Benchmark for C14H15NO5 (P1)

Volume. Calculations give 8.53 Å³/atom with r²SCAN+rVV10. Measurements give 8.97 Å³/atom (223 K, diffraction).